DFT results

Y3WN5 [P-43m] by DFT-r2SCAN => calculated band gap 1.63 eV
perovskite BaZrS$_{3}$ by HSEsol => calculated band gap 1.37 eV; vs lab value: band gap 1.81 eV (distorted perovskite, ceramic, 300 K, photoluminescence)
ScBeCH [No. 186] by DFT-HSE06 => calculated band gap 0.00 eV
Sr$_{2}$Sc$_{2}$B$_{4}$O$_{11}$ [No. 2] by DFT-HSE06 => calculated band gap 5.97 eV
Cs$_{2}$SiF$_{6}$ [No. 225] by DFT-HSE06 => calculated band gap 9.33 eV
Cu$_{2}$Ni$_{3}$S$_{4}$ [No. 5] by r²SCAN+rVV10 => calculated band gap 0.00 eV
Li2MgCdHfO5 [C2] by DFT-r2SCAN => calculated band gap 3.77 eV
MgVO2 [I41/amd] by r²SCANh => calculated band gap 2.71 eV
ZrCO$_{4}$ [No. 5] by r²SCAN+rVV10 => calculated band gap 2.61 eV
Mn$_{3}$Ga$_{2}$Si$_{4}$ [No. 63] by DFT-PBEsol => calculated band gap 0.00 eV
Pt$_{2}$MoO$_{7}$ [No. 14] by DFT-r2SCAN => calculated band gap 0.48 eV
Mn$_{3}$Os$_{3}$Ga$_{2}$ [No. 115] by DFT-r2SCAN => calculated band gap 0.00 eV
TeSe$_{2}$ [No. 40] by DFT-HSE06 => calculated band gap 1.76 eV
RbBa$_{5}$Fe$_{5}$WO$_{16}$ [No. 186] by DFT-r2SCAN => calculated band gap 1.25 eV
Sc$_{3}$O$_{5}$ [No. 12] by DFT-r2SCAN => calculated band gap 3.75 eV
MgAl$_{2}$S$_{4}$ [No. 7] by r²SCANh => calculated band gap 4.97 eV; vs lab value: MgAl2S4 (Pnma): band gap 4.33 eV (single crystal, 13 K, optical absorption)
CrPoI [No. 164] by DFT-HSE06 => calculated band gap 0.90 eV
BiPtTiO6 [P212121] by HSE06+D3 => calculated band gap 1.15 eV
LaSi$_{2}$N$_{3}$ [No. 14], no spin by DFT-r2SCAN => calculated band gap 2.11 eV
GaCrGeS$_{5}$ [No. 2] by r²SCAN+rVV10 => calculated band gap 1.66 eV
Ni3GaAl [C2/m] by DFT-HSE06 => calculated band gap 0.00 eV
MnCrBO$_{4}$ [No. 62] by DFT-HSE06 => calculated band gap 3.11 eV
BaTiS$_{3}$ [No. 14] by r²SCANh => calculated band gap 1.20 eV; vs lab value: BaTiS3 (hexagonal room-temperature phase, P63cm): band gap 0.3 eV (300 K, scanning tunnelling spectroscopy)
ordered Hg$_{0.25}$Cd$_{0.75}$Te [No. 215] by DD-RSH-CAM with spin-orbit coupling => calculated band gap 1.15 eV; vs lab value: Hg0.25Cd0.75Te (alloy, F-43m): optical gap 1.03 eV (film, electrodeposited, annealed at 300 C, optical absorption)